First-principles data

* Cr3Mn3Te8 (R-3m), S substituting for Te (next to 3 Cr and 1 Mn), 1 in 16: r²SCAN lattice constant a 8.103 Å, lattice constant c 19.93 Å, mean distance from the doped site to its 4 nearest neighbours 2.517 Å, change in volume per atom -2.399 %
* GdPdBi (F-43m): r²SCAN largest spin moment on one atom 7.084 μB
* Mg3SSe2 (Cc), (010) surface, 18.6 Å film: N12-SX ionization potential 6.68 eV
* HNiOF (R3m), neutral H vacancy, 28-atom cell: LDA+U calculated widest gap near the Fermi level 2.603 eV, calculated gap between filled and empty levels 0.373 eV
* Pb3S2Se(100) slab (Immm), film thickness 8.4 Å: LDA ionization potential 4.86 eV
* ordered Zn2Sn0.5Ge0.5O4 (I-4m2), Bi incorporated on the Zn sublattice, 1 of 8 replaced: LDA (remark: doubtful: it includes the strain energy of another functional's geometry) substitution energy 3.12 eV
* ordered K1.5Na1.5Bi (P3m1), Rb incorporated on the K sublattice (next to 4 Bi, 1 K and 6 Na), 1 of 12 replaced: HSE06 substitution energy 0.17 eV
* SrGe2As2 (R-3m), free-standing 2D crystal, 3L: HSEsol calculated smallest direct gap 0.263 eV
* NbV2C(010) slab (Cmcm), film thickness 13.2 Å: HSE06 calculated band gap 0.00 eV
* Mg2Cd3ZnTe6 (P-4m2): HSE06 calculated widest gap near the Fermi level 2.088 eV, calculated gap between filled and empty levels 2.088 eV
* TaNbN (P-3m1): PBEsol density of states within about 0.4 eV of the Fermi level 0.402 states/eV per atom
* MgPd5Te (P4/mmm), Cl incorporated on the Te sublattice, 1 of 4 replaced: HSE06 density of states within about 0.4 eV of the Fermi level 0.229 states/eV per atom
* Sc2HfIn3(110) slab (P4/mmm), film thickness 8.9 Å: HSE12s calculated band gap 0.00 eV
* CrRh5 (Cm): r²SCAN (remark: doubtful: it includes the strain energy of another functional's geometry) energy of formation 0.00 eV per atom
* V5Ru2(001) slab (C2/m), film thickness 13.1 Å: BLYP work function 2.94 eV
* ordered In0.4Ga0.6P0.2Sb0.8(11-20) slab (R3m), film thickness 6.5 Å: rev-vdW-DF2 (remark: doubtful: it includes the strain energy of another functional's geometry) surface energy 0.46 J/m²
* Al6AsSb5 (Cm), neutral As antisite on the Al site (site 5 of 6), cell size N_atoms = 48: LDA calculated widest gap near the Fermi level 0.818 eV, calculated gap between filled and empty levels 0.818 eV
* ordered Cs0.5Rb0.5H (P4/mmm), neutral interstitial Cs, cell size N_atoms = 32: PBEsol net spin moment of the cell 0.969 μB, largest spin moment on one atom 0.060 μB
* Ca2Mn3O8 (C2/m): PBEsol+DMFT (remark: not the ground state) calculated band gap 1.79 eV
* Sr2Mg3GaSn4 (P-4m2), neutral Sr-on-Mg antisite (5-fold site), 30-atom cell, from the pure elements: PET-OMAD-S (machine-learned potential) defect formation energy 0.56 eV
* ZnGeP2 (C2): HSE06 bulk modulus 84 GPa [experiment: ZnGeP2 (I-42d): bulk modulus = 79 GPa (energy-dispersive x-ray diffraction in a diamond anvil cell)]
* Mg2Pb2SnS5(11-20) slab (R-3m), film thickness 7.9 Å: PBEsol electron affinity 3.39 eV
* ordered FeS0.5Se0.5 (P4mm): r²SCAN (remark: doubtful) density of states within about 0.4 eV of the Fermi level 0.626 states/eV per atom
* BiSb2GaTe6 (Cm), free-standing 2D crystal, 3L: HSE06+D3 calculated band gap 0.79 eV